C5H11NO2S (P21): calculated and measured properties

Volume
- calculated, r2SCAN+rVV10: 8.65 Å³/atom
- measured: 9.02 Å³/atom (diffraction)